DFT results

Compound; Symmetry; System; Method; Remark; Result; expt.
Ge5HfN8; I-4; -; SevenNet-l3i5+D3(BJ) (machine-learned potential); -; formation energy -0.3 eV/atom; -
cubic WS3; Pm-3m; +4.5% biaxial strain parallel to (001); SevenNet-0 (machine-learned potential); -; "energy relative to the unstrained cell 58.95 meV/atom; mean in-plane stress, positive in tension 6.691 GPa"; -
wurtzite InSb; -; -; DFT-PBEsol; -; "elastic constant C44 16.37 GPa; Poisson's ratio (Hill average) 0.297; Vickers hardness (empirical estimate) 3.016 GPa; longitudinal speed of sound in a polycrystal 3.495 km/s; transverse speed of sound in a polycrystal 1.876 km/s; elastic Debye temperature 191.4 K"; "InSb (F-43m): Poisson's ratio 0.298 (isotropic average of measured elastic constants), longitudinal speed of sound 3.66 km/s (298 K), transverse speed of sound 1.91 km/s (293 K); InSb (sphalerite, F-43m): Knoop hardness 2.2 GPa (25 g load); InSb (zincblende, F-43m): Debye temperature 200 K (0 K)"
rhombohedral ordered Sc0.5Ga0.5N; R-3m; -; PET-MAD-S 1.6+D3(BJ) (machine-learned potential); -; volume 10 Å³/atom; -
hexagonal Zr4Al3C6; P63/mmc; under an applied pressure of 10 GPa; DFT-r2SCAN; -; density of states within about 0.4 eV of the Fermi level 0.084 states/eV per atom; -
orthorhombic ScInGaN3; Imm2; -; PET-OMat-S (machine-learned potential); -; formation energy -0.7 eV/atom; -
monoclinic In4AlGaSe3S3; Cm; +2% biaxial strain parallel to (001); PBE+D3(BJ); -; "hole mass (harmonic mean over directions) 0.371 m_e; energy relative to the unstrained cell 3.780 meV/atom; mean in-plane stress, positive in tension 1.286 GPa"; -
SnCdSSe; -; sheet, on the lattice of SnGeSSe; DFT-PBE; doubtful; ionization potential 4.1 eV; -
tetragonal LiCa2YTi4O12; I4/mmm; under an applied pressure of 4 GPa; DFT (LDA); -; volume 11 Å³/atom; -
tetragonal PbF4; I4/mmm; -; GW (G0W0 from PBE); -; calculated band gap 3.9 eV; -
monoclinic BiSbSeTe2; C2/m; -1.5% biaxial strain parallel to (100); DFT-HSE06; -; calculated smallest direct gap 0.302 eV; -
orthorhombic FeCoF2Cl2; Cmmm; -; DFT-PBEsol; -; lowest optical phonon at the zone centre (negative if imaginary) 74.59 cm⁻¹; -
tetragonal Mg2HgSeTe2; I-4m2; +1.2% biaxial strain parallel to (001); DFT-PBEsol; -; strain normal to the (001) plane -1.975 %; -
orthorhombic RuPtPdNi; Pmmm; -; DFT-PBEsol; without LO-TO splitting; highest zone-center phonon 243 cm-1; -
InGaSb2; P3m1; at 1.5 GPa; DFT-PBE; -; lowest optical phonon at the zone centre (negative if imaginary) 59.02 cm⁻¹; -
hexagonal LaMn2Li3; P6/mmm; -; DFT-PBEsol; not the ground state; volume 19 Å³/atom; -
Ag2CuAl; P3m1; at 2.5 GPa; DFT-r2SCAN; -; "lattice constant a 2.836 Å; lattice constant c 8.644 Å; density 8.447 g/cm³; mean distance to the nearest neighbour 2.612 Å"; -
monoclinic CaZn2O3; C2; -; SevenNet-l3i5 (machine-learned potential); -; volume 14 Å³/atom; -
orthorhombic Pb2ZrSnO6; Pmm2; -; SevenNet-0 (machine-learned potential); -; volume 15 Å³/atom; -
monoclinic ordered Ge1.5Sn1.5N4; Pm; -; DFT-PBEsol; -; "density 5.730 g/cm³; mean distance to the nearest neighbour 1.895 Å; lattice constant a 8.268 Å; lattice constant b 3.241 Å; lattice constant c 8.449 Å; β of the conventional cell 118.6 °"; -
orthorhombic Li4CaB2O6; Pnnm; -; DFT-PBE; -; longest distance from Ca to its first shell of neighbours 2.449 Å; -
SrAl2TiO6; P4/mmm; -; DFT-r2SCAN; -; calculated smallest direct gap 1.019 eV; -
hexagonal Nb5P6; P63/mcm; -; DFT (LDA); -; density of states within about 0.4 eV of the Fermi level 0.444 states/eV per atom; -
trigonal YbMg2Sb2; P-3m1; +1.5% biaxial strain parallel to (0001); PET-OMat-S (machine-learned potential); doubtful: it relaxed to a cell whose proportions differ from the given one's by over 8%; "energy relative to the unstrained cell 3.488 meV/atom; mean in-plane stress, positive in tension 1.348 GPa"; -
rhombohedral PbCdSe2; R-3m; -; DFT-PBEsol; doubtful: the gap is so narrow that the bands may be inverted; electron effective mass 0.19 m_e; -
cubic AuInCr4Te8; F-43m; -; HSEsol; -; calculated band gap 0.0 eV; -
tetragonal VWO5; I4mm; under an applied pressure of 5 GPa; DFT-PBE; -; volume 16 Å³/atom; -
TaNbAl6; Cmmm; -; DFT-PBEsol; -; lowest optical phonon at the zone centre (negative if imaginary) 145.6 cm⁻¹; -
tetragonal Sc3Y2N5; I4/mmm; -; PET-OMat-S+D3(BJ) (machine-learned potential); -; volume 13 Å³/atom; -
cubic V6PtPd; Pm-3; -; DFT-PBEsol; -; volume 13 Å³/atom; -
tetragonal InBN2; P-4m2; -; PET-OMat-S+D3(BJ) (machine-learned potential); -; formation energy -0.1 eV/atom; -
orthorhombic SnGeSi2O8; Pmmm; -; DFT-PBEsol; -; "lattice constant a 2.869 Å; lattice constant b 6.231 Å; lattice constant c 6.300 Å; density 5.536 g/cm³; mean distance to the nearest neighbour 1.834 Å"; -